With r2SCAN+U, we obtain for Ca2Mn3O8 (C2/m) (remark: the magnetic order is undecided) a net magnetic moment μ of 0.69 Bohr magnetons per atom.
With r2SCAN, we obtain for BeAlH₅ (P2₁) a net magnetic moment μ of 0.00 Bohr magnetons per atom.
Calculations on SeS₇ (C2/c) with r2SCAN+rVV10 yield a net magnetic moment μ of 0.00 Bohr magnetons per atom.
Calculations on ThIr2 (Fd-3m) with r2SCAN yield a net magnetic moment μ of 0.00 Bohr magnetons per atom.
Calculations on Mn2Ni (Pnma) with r2SCAN yield a net magnetic moment μ of 0.00 Bohr magnetons per atom.
Calculations on silver chromium diselenide (R3m) with r2SCAN yield a net magnetic moment μ of 0.00 Bohr magnetons per atom. In the lab, AgCrSe2 (R3m) shows a saturation moment per atom of 0.7 μB (hexagonal delafossite-type, polar R3m, single crystal, in a saturating field, pulsed-field magnetization).
Calculations on CrB-type ThRu with r2SCAN yield a net magnetic moment μ of 0.00 Bohr magnetons per atom.
Calculations on K₃I₂Br (P-3m1) with r2SCAN yield a net magnetic moment μ of 0.00 Bohr magnetons per atom.
Calculations on α-FeSO4 (Cmcm) with r2SCAN+U yield a net magnetic moment μ of 0.00 Bohr magnetons per atom.
With r2SCAN, we obtain for BaS₄O₁₃ (C2/c) a net magnetic moment μ of 0.00 Bohr magnetons per atom.
Calculations on FeB-type manganese monoboride (Pnma) with r2SCAN yield a net magnetic moment μ of 1.04 Bohr magnetons per atom. Experimentally, it has a saturation moment per atom of 0.96 μB (extrapolated to 0 K).
Calculations on Ba₄Bi₂O (I4mm) with r2SCAN+rVV10 yield a net magnetic moment μ of 0.00 Bohr magnetons per atom.